DFT-PBEsol run on AlB2-type HfB2 (No. 191), P = 8 GPa finished: mean atomic volume = 9.5 Å3/atom [experiment: HfB2 (P6/mmm) at ambient pressure: volume 9.90 Å³/atom (diffraction)]
DFT-PBE run on Ti7NbC4 (No. 160), under biaxial strain of +2.4% in the (10-10) plane finished: mean atomic volume = 13.9 Å3/atom